When the (10$\bar{1}$1) trigonal LaHfSbO$_6$ surface in #149 is calculated with r2SCAN, the surface energy is 1.06 J/m2.

When tetragonal ordered Mg$_{0.75}$Hg$_{0.25}$Se in #121 is calculated with r2SCAN+rVV10, the net magnetic moment is 0.00 μB/atom.

We ran rev-vdW-DF2 on orthorhombic N$_2$O in #62 and found that its density is 1.52 g/cm³ and its energy above competing phases is 190 meV/atom. When N2O (solid, Pa-3) is measured, the density is 1.605 g/cm³ (78 K).

We ran Boltzmann equation in r2SCAN+rVV10 on Cu2CdGeTeSe3 in Cm and found that its share of the lattice thermal conductivity that is tunnelling between modes at 300 K by the Boltzmann equation in r2SCAN is 2.69 %, its ratio of the best direction's lattice thermal conductivity to the worst's at 300 K by the Boltzmann equation in r2SCAN is 1.22, its lattice thermal conductivity in its worst direction at 300 K by the Boltzmann equation in r2SCAN is 3.30 W/(m K), its mean width of the phonons, as a share of their frequency, in r2SCAN with dispersion forces at 300 K is 3.2 % and its mean lattice thermal conductivity at 300 K by the Boltzmann equation in r2SCAN is 3.74 W/(m K).

When tetragonal Gd$_2$Ni$_2$O$_5$ in #123 is calculated with r2SCAN+U, the volume is 11.5 Å³/atom.

When the (10$\bar{1}$) monoclinic Ti$_4$Ta$_2$C$_5$ surface in #12 is calculated with r2SCAN, the surface energy is 2.13 J/m2.

When half-Heusler LiMgBi in #216 is calculated with r2SCAN+rVV10, the volume is 25.6 Å³/atom.

When orthorhombic MgB$_4$ in #62 is calculated with r2SCAN+rVV10, the formation energy is -0.18 eV/atom. When it is measured, the formation enthalpy is -25.1 kcal/mol, or -0.218 eV/atom (298 K, high-temperature equilibrium).

We ran r2SCAN on Sr3MgGeN4 in Pnna and found that its volume is 16.4 Å³/atom. In experiments on it, the volume is 16.37 Å³/atom (diffraction).

When monoclinic Al$_2$Si$_2$O$_7$ in #12 is calculated with HSE06 (remark: without LO-TO splitting), the highest zone-center phonon frequency is 1270 cm-1.

We ran r2SCAN+U+rVV10 on monoclinic FeBrCl$_2$ in #15 and found that its volume is 26.6 Å³/atom.

We ran r2SCAN on orthorhombic TiNb$_3$C$_4$ in #65 and found that its spin polarisation of the current, negative for the minority spin is 0.00 %, its lowest plasma frequency of any direction is 6.21 eV, its highest plasma frequency of any direction is 6.35 eV, its resistivity times mean free path is 9.1 10⁻¹⁶ Ω m², its resistivity times mean free path, along the best axis is 8.9 10⁻¹⁶ Ω m² and its resistivity times mean free path, along the worst axis is 9.2 10⁻¹⁶ Ω m².

When CdZnSeS in I212121 is calculated with HSE06, the calculated band gap is 2.16 eV. In experiments on Cd0.5Zn0.5S0.5Se0.5 (wurtzite, P63mc), the band gap is 2.43 eV (film, 300 K, optical transmission).

When cubic double perovskite Ba$_2$ZnWO$_6$ is calculated with an independent-particle absorption spectrum (r2SCAN, shifted to HSE06's gap), the calculated height of the onset of absorption above the band gap is 0.26 eV, the birefringence at 589 nm is 0.000 and the refractive index at 589 nm is 2.18.

We ran DD-RSH-CAM on breyite (CaSiO$_3$) in #2 and found that its calculated excess of the least direct gap over the band gap by DD-RSH-CAM is 0.00 eV.

When orthorhombic TaZnAl in #38 is calculated with r2SCAN, intrinsic part, bands filled at 300 K, the spin Hall conductivity in r2SCAN is -757 ħ/e S/cm.